Calculated properties

- Ti2TaNbRu4 [P4/mmm]: PBEsol C44 88.19 GPa
- Ni3PdSi4 [Pm], +1% biaxial strain in the (100) plane: PBE (remark: doubtful) strain energy 1.243 meV per atom
- spinel Cr2Se4Zn: PBE magnetic moment 0.86 μ_B/atom [experimental value: saturation moment per atom 0.8571 μB (spinel, 2 K, magnetisation)]
- hexagonal Sb2Te [P-3m1], +0.5% biaxial strain in the (0001) plane: PBE+D3(BJ) cell parameter a 4.328 Å, lattice parameter c 17.12 Å, density 6.658 g/cm^3, mean distance to the closest neighbouring atom 2.997 Å, shortest bond length from Te to its first coordination sphere 3.018 Å, longest Te bond length in the first coordination shell 3.397 Å [experimental value: unstrained Sb2Te (trigonal, P-3m1): a = 4.274, c = 17.652 Å]